Simulation summary

Compound, Space group, System, expt., Theory, Remark, Result
Cr5B3, I4/mcm, -, -, r2SCAN, -, Cr spin magnetic moment m_s 0.00 Bohr magnetons
EuMnO3 (europium manganite), "Pnma, orthorhombic", -, "a = 5.866, b = 7.448, c = 5.34 Å (diffraction, on the paper's own axes)", revPBE+D3, -, cell parameter a 5.427 Å; unit-cell edge length b 7.648 Å; cell parameter along the c axis 5.406 Å
Tb3Fe5O12, Ia-3d, -, -, RPBE, -, enthalpy of formation -2.0 eV/atom
ErPt2, Fd-3m, -, a = 7.575 Å (diffraction), OFR2, -, cell parameter a 7.561 Å
skutterudite LaRu4Sb12, -, -, -, vdW-DF3-opt2, -, V/N 24 Å³ per atom
scheelite-type barium tungstate, -, -, -, LDA, the highest polar mode's, Γ-point TO mode frequency 813 1/cm
RhTi, "P4/mmm, tetragonal", -, -, PBE0, in its own antiferromagnetic order, net magnetization 0.0 μB per atom
monoclinic sodium nickelate, -, -, "ordered moment = 1 μB (monoclinic Jahn-Teller distorted layered structure, powder, for Ni, neutron diffraction)", r²SCAN0, -, Ni spin magnetic moment m_s 0.97 Bohr magnetons
spinel disodium tungstate, -, -, "refractive index = 1.679 (powder, at 589 nm, grain immersion)", r²SCAN+D3, "of the electrons alone, at long wavelengths", RI 1.66; optical anisotropy Δn 0.000
cubic boron arsenide, -, -, -, PBE, -, enthalpy of formation 0.0 eV/atom
CrBr3, R-3, -, "ordered moment = 2.74 μB (rhombohedral layered, for Cr, 6 K, neutron powder diffraction)", BEEF-vdW, -, Cr spin magnetic moment m_s 2.91 Bohr magnetons
SmAlO3, Pnma, -, "bulk modulus = 198 GPa (orthorhombic perovskite, Brillouin scattering)", optB88-vdW, -, bulk modulus K 188 GPa
K3Ta2AsSe11, Cc, on the r2SCAN+rVV10 structure, -, GLLB-SC, -, calculated energy gap 2.2 eV
pyrite-type NiS2, Pa-3, on the r2SCAN structure, "band gap = 0.5 eV (cubic pyrite, optical spectroscopy)", r²SCAN with its own U and V, -, calculated energy gap 2.3 eV
Ba2CuO6Te, "C2/m, monoclinic", -, -, rev-vdW-DF2, -, cell parameter a 10.338 Å; unit-cell edge length b 5.722 Å; cell parameter along the c axis 10.206 Å; crystallographic angle β 107.36 degrees
AuBe5-type Ni5Zr, "F-43m, cubic", -, "formation enthalpy = -209.9 kJ/mol (powder, calorimetry)", optB88-vdW, -, enthalpy of formation -0.4 eV/atom
monoclinic copper germanium sulfide, -, -, "a = 6.44, b = 11.32, c = 6.43 Å (on the paper's own axes)", r²SCAN0, -, cell parameter a 6.426 Å; unit-cell edge length b 11.275 Å; cell parameter along the c axis 6.405 Å; crystallographic angle β 108.43 degrees
Zr2Co, I4/mcm, -, "a = 6.366, c = 5.477 Å (tetragonal, X-ray diffraction)", optB88-vdW, -, cell parameter a 6.297 Å; cell parameter along the c axis 5.510 Å
Bi2O6Sr, "P-31m, trigonal", -, optical gap = 2.0 eV (diffuse reflectance), "HSE06, corrected for spin-orbit coupling", -, calculated energy gap 3.0 eV
AgBiP2Se6, "R-3, rhombohedral", -, -, r2SCAN, -, enthalpy of formation -0.2 eV/atom
rock-salt ThC, Fm-3m, -, a = 5.344 Å, r2SCAN, -, cell parameter a 5.366 Å
rock-salt SrO, Fm-3m, -, "refractive index = 1.87 (rock-salt, at 589 nm)", RPBE, "of the electrons alone, at long wavelengths", RI 1.93; optical anisotropy Δn 0.000
BiErO9W2, "Pnma, orthorhombic", -, -, "HSE06, corrected for spin-orbit coupling", 4f levels left out, calculated energy gap 4.2 eV
bytízite (Cu3SbSe3), -, -, volume = 20.70 Å³/atom (diffraction), r²SCAN0, -, V/N 21 Å³ per atom